{"compound": "SnSi2Ge3", "space_group": "Cm", "system": "Imm2 ordered phase", "method": "r2SCAN", "theoretical electronic band gap [eV]": 0.5}
{"compound": "Pb2AsTaO6", "space_group": "Amm2", "system": "uniaxially strained by +2% along [001], zero transverse strain", "method": "HSE06@PBE", "theoretical electronic band gap [eV]": 1.7}
{"compound": "omega-tungsten diboride", "system": "(10-10)-plane biaxial strain: +1%", "method": "PBE", "theoretical electronic band gap [eV]": 0.0, "measured": "unstrained WB2 (P63/mmc): band gap 0 eV (metallic, no gap)"}
{"compound": "hexagonal lanthanum chloride", "method": "PW91", "theoretical electronic band gap [eV]": 3.8, "measured": "optical gap 6.53 eV (10 K, luminescence excitation spectrum)"}
{"compound": "ScZn2Te3Cl", "space_group": "P-6m2", "method": "HSE06", "theoretical electronic band gap [eV]": 0.6}
{"compound": "Cd2Mg6S5Se3", "space_group": "P3m1", "method": "HSE06@PBE", "theoretical electronic band gap [eV]": 2.3}
{"compound": "delafossite copper tantalum nitride", "space_group": "R-3m", "system": "(10-10)-plane biaxial strain: +1.6%, cell clamped out of plane", "method": "r2SCAN", "theoretical electronic band gap [eV]": 0.8, "measured": "unstrained CuTaN2 (delafossite, R-3m): band gap 1.5 eV (powder, diffuse reflectance)"}
{"compound": "W3MoS8", "space_group": "Imm2", "system": "uniaxially strained by -3% along [100], zero transverse strain", "method": "GFN1-xTB (tight binding)", "theoretical electronic band gap [eV]": 1.6, "measured": "Mo0.25W0.75S2 (alloy, P63/mmc): optical gap 1.9 eV (1 layer, reflectance contrast at room temperature)"}